Task: estimate the PBEsol result for the (001) surface plane of HfGeTe [No. 129].
Answer: surface energy 0.27 J m⁻²

Q: What does r2SCAN give for Pt3AsTe5 [No. 157]?
A: The heat of formation is -0.40 eV/atom.

Q: What does r2SCAN give for Pa3Si [No. 221]?
A: The mean atomic volume is 21.9 Å3/atom.

Task: estimate the r2SCAN+rVV10 result for Ba4GeTe2 [No. 122].
Answer: crystal density 5.31 g/cm3 and atomisation energy per atom 4.05 eV/atom

Task: estimate the r2SCAN result for CsLa4Ni9ZnGe10 [Cc].
Answer: elongation of the equilibrium crystal shape 1.02, flatness of the equilibrium crystal habit 3.5, Wulff area fraction of the main facet family 64 %, mean surface energy of the equilibrium morphology 0.62 J m⁻², E_f of a 5 nm nanoparticle -0.470 eV/atom and sphericity of the equilibrium crystal shape 0.70

Q: What does r2SCAN+rVV10 give for TaOBr3 (tantalum oxide tribromide) [No. 12]?
A: The calculated E_gap is 2.63 eV.

Q: What does r2SCAN give for Gd16CoSi7O40 [P1] (remark: the magnetic order is undecided)?
A: The largest atom-resolved magnetic moment is 6.87 Bohr magnetons, the saturation magnetization is 0.13 T and the energy of the lowest non-ferromagnetic order relative to the ferromagnetic state is -5 meV per magnetic atom.

Q: What does PBEsol give for Ta3Re2 [I4/mmm]?
A: The mean atomic volume is 16.3 Å3/atom.

Q: What does HSE06 give for KCa2Ta3O10 [No. 4]?
A: The calculated E_gap is 4.19 eV.

Q: What does HSE06 give for BeAl2SiP4 [I-4]?
A: The mean atomic volume is 18.5 Å3/atom.

Task: estimate the r2SCAN+U result for sarcopside Fe3(PO4)2 [P21/c].
Answer: mean atomic volume 11.7 Å3/atom
In experiments on it, the volume is 11.52 Å³/atom (60 K, diffraction).

Task: estimate the learned potential, on a structure that it relaxed and DFT didn't result for the (001) surface of HfTaC2 [P4/nmm] (slab: large).
Answer: MLIP adsorption energy of H (MLIP-relaxed structure, no DFT relaxation) 0.21 eV